Q: What does DFT-r2SCAN give for cubic Ca3HgN (Pm-3m, cubic)?
A: The shear modulus is 44 GPa and the Young's modulus is 103 GPa.

Q: What does DFT-r2SCAN give for η′-Cu6Sn5?
A: The shear modulus is 42 GPa and the Young's modulus is 110 GPa.
Experiment gives Cu6Sn5 (C2/c) a shear modulus of 32.68 GPa (293 K, from Young's modulus and Poisson's ratio measured in compression) and a Young's modulus of 130 GPa (nanoindentation).

Task: estimate the DFT-r2SCAN result for monoclinic Gd3SbO3 (C2/m, monoclinic).
Answer: shear modulus 45 GPa and Young's modulus 118 GPa

Task: estimate the r²SCAN+rVV10 result for tetragonal Ti2NbPd (P4/mmm, tetragonal).
Answer: shear modulus 54 GPa and Young's modulus 146 GPa

Q: What does DFT-r2SCAN give for Mg3In2Se6 (R3)?
A: The shear modulus is 15 GPa and the Young's modulus is 40 GPa.

Q: What does DFT-r2SCAN give for monoclinic Ag7Al3 (C2/m, monoclinic)?
A: The shear modulus is 30 GPa and the Young's modulus is 81 GPa.

Task: estimate the DFT-PBEsol result for Sc4TiN5 (Immm).
Answer: shear modulus 179 GPa and Young's modulus 426 GPa

Task: estimate the r²SCAN+rVV10 result for orthorhombic Ag2SiTe2Se (Imm2, orthorhombic).
Answer: shear modulus 13 GPa and Young's modulus 35 GPa